Computed values

rhombohedral BiAsTeSeS [R3m, no. 160] by rev-vdW-DF2 => volume 26.6 Å³ per atom
orthorhombic FePdP [Pnma, no. 62] by r2SCAN => volume 12.6 Å³ per atom
triclinic Zn2Ga10SiAs2Te13 [P1, no. 1] by r2SCAN+rVV10 => volume 29.1 Å³ per atom
trigonal Ti4BCS2 [P-3m1, no. 164] by r2SCAN => volume 12.9 Å³ per atom
C11b niobium disilicide [I4/mmm, no. 139] by r2SCAN => volume 14.6 Å³ per atom; vs expt.: NbSi2 (P6222): volume 14.60 Å³/atom (diffraction)
trigonal MgSb2I2 [P-3m1, no. 164] by r2SCAN+rVV10 => volume 35.3 Å³ per atom
monoclinic CsTiO(NO3)3 [P21, no. 4] by r2SCAN => volume 16.2 Å³ per atom
orthorhombic ScBe2B [Cmcm, no. 63] by r2SCAN => volume 10.8 Å³ per atom
monoclinic PbSbS2F [C2/m, no. 12] by HSE06+D3 => volume 22.0 Å³ per atom
orthorhombic BaNb2O6 (barium metaniobate) [Pbam, no. 55] by HSE06 => volume 13.8 Å³ per atom; vs expt.: BaNb2O6 (P21/c): volume 13.86 Å³/atom (diffraction)
TiTa5Re4 [P4/mmm] by r2SCAN => volume 16.3 Å³ per atom
tetragonal YAg3OIBr3 [P4/nmm, no. 129] by r2SCAN => volume 24.3 Å³ per atom
hexagonal HfZr2O3 [P-62m, no. 189] by r2SCAN => volume 12.8 Å³ per atom
orthorhombic Si7Se12S2 [Ibam, no. 72] by HSE06 => volume 35.1 Å³ per atom
Cu2ZnAl [P3m1] by PBEsol => volume 13.4 Å³ per atom
cubic Li2Hf6CON6 [Fm-3m, no. 225] by r2SCAN => volume 11.2 Å³ per atom
trigonal Cu2ScGaO4 [P-3m1, no. 164] by r2SCAN+U => volume 11.8 Å³ per atom
orthorhombic Ac3RhO7 [Cmcm, no. 63] by r2SCAN => volume 15.6 Å³ per atom
tetragonal ordered Mg0.75Cd0.25Se0.125S0.875 [P-4m2, no. 115] by r2SCAN => volume 23.7 Å³ per atom
KNaTeS2 [Cmc21] by r2SCAN+rVV10 => volume 26.4 Å³ per atom
rhombohedral ordered SnSe0.5S0.5 [R3m, no. 160] by HSE06 => volume 26.6 Å³ per atom
orthorhombic Au2SnSb [Pmmn, no. 59] by r2SCAN => volume 23.4 Å³ per atom
rhombohedral ordered Ba0.5Sr0.5Te [R-3m, no. 166] by r2SCAN => volume 40.8 Å³ per atom
monoclinic PbNb2O6 (lead niobate) [C2/c, no. 15] by r2SCAN => volume 13.2 Å³ per atom; vs expt.: PbNb2O6 (R3m): volume 13.62 Å³/atom (diffraction)
orthorhombic CdTi2O5 [Cmcm, no. 63] by r2SCAN => volume 11.6 Å³ per atom
orthorhombic NaMgBr3 [Pnma, no. 62] by r2SCAN => volume 25.9 Å³ per atom
cubic Ca2InSb13 [Fm-3m, no. 225] by r2SCAN+rVV10 => volume 29.6 Å³ per atom
α-quartz GeO2 [P3221] by HSE06 => volume 14.1 Å³ per atom; vs expt.: volume 13.54 Å³/atom (298 K, diffraction)
orthorhombic Ti2Nb5B [Cmcm, no. 63] by PBEsol => volume 15.6 Å³ per atom
MgZr2O5 [Cmcm] by r2SCAN => volume 13.5 Å³ per atom
brownmillerite-type Ca2Co2O5 [Pnma, no. 62] by r2SCAN+U+rVV10 => volume 11.8 Å³ per atom; vs expt.: Ca2Co2O5 (Pbcm): volume 12.01 Å³/atom (300 K, diffraction)
monoclinic AgHgZnInSeS3 [Pc, no. 7] by r2SCAN => volume 24.4 Å³ per atom